DFT results

Task: estimate the HSE06 result for Na2Nb4O11 (space group R-3c).
Answer: computed direct band gap 4.35 eV
In the lab, Na2Nb4O11 (C2/c) shows a band gap of 3.6 eV (powder).

Task: estimate the r²SCAN result for CaMnSi (space group P4/nmm, #129).
Answer: computed direct band gap 0.14 eV

Task: estimate the HSE06 result for YAuO$_{2}$ (space group R-3m, #166).
Answer: computed direct band gap 3.61 eV and computed band gap with SOC 3.33 eV

Task: estimate the HSE06 result for K$_{2}$S (space group P-62m, #189).
Answer: computed direct band gap 3.13 eV

Q: What does HSE06 give for Sr2Ce2O5 (space group Pbam)?
A: The computed direct band gap is 2.19 eV.

Q: What does HSE06 give for CsRb$_{2}$Br$_{2}$Cl (space group I4/mmm, #139)?
A: The computed direct band gap is 5.62 eV.

Task: estimate the r2SCAN+U result for NiGeO$_{3}$ (space group R-3, #148).
Answer: computed direct band gap 3.80 eV and computed band gap with SOC 3.70 eV

Q: What does HSE06 give for X2 phase Y$_{2}$SiO$_{5}$?
A: The computed direct band gap is 6.51 eV.
Experiment gives Y2SiO5 (C2/c) an optical gap of 6.69 eV (8 K).

Q: What does HSE06 give for Na$_{2}$TaNbTe$_{4}$ (space group P-6m2, #187)?
A: The computed direct band gap is 1.00 eV and the computed band gap with SOC is 0.49 eV.

Task: estimate the HSE06 result for NaBiO$_{3}$ (space group P-31c, #163).
Answer: computed direct band gap 2.84 eV, computed band gap with SOC 2.80 eV, density ρ 6.34 g/cm³ and decomposition energy ΔE$_{d}$ (compound minus competing phases) 17 meV per atom
Experiment gives NaBiO3 (R-3) a band gap of 2.53 eV and a density of 6.5 g/cm³ (given as relative density).

Task: estimate the HSE06 result for LaZnSbO (space group P4/nmm, #129).
Answer: computed direct band gap 0.61 eV, computed band gap with SOC 0.37 eV, density ρ 6.61 g/cm³ and decomposition energy ΔE$_{d}$ (compound minus competing phases) -68 meV per atom

Q: What does HSE06 give for Ba$_{7}$Cu$_{8}$AuSi$_{16}$O$_{48}$ (space group P1, #1)?
A: The computed direct band gap is 2.85 eV and the density ρ is 4.29 g/cm³.

Task: estimate the HSE06 result for Ba$_{3}$Si$_{4}$Se (space group R3c, #161).
Answer: computed direct band gap 1.80 eV and computed band gap with SOC 1.78 eV

Q: What does HSE06 give for KLi$_{2}$VTe$_{4}$ (space group I-42m, #121)?
A: The computed direct band gap is 1.11 eV and the computed band gap with SOC is 0.97 eV.

Q: What does HSE06 give for ScGaS3 (space group Cmc21)?
A: The computed direct band gap is 2.69 eV.

Task: estimate the HSE06 result for Hf$_{3}$SnO$_{2}$(AsO$_{4}$)$_{4}$ (space group Cm, #8).
Answer: computed direct band gap 4.96 eV and computed band gap with SOC 4.85 eV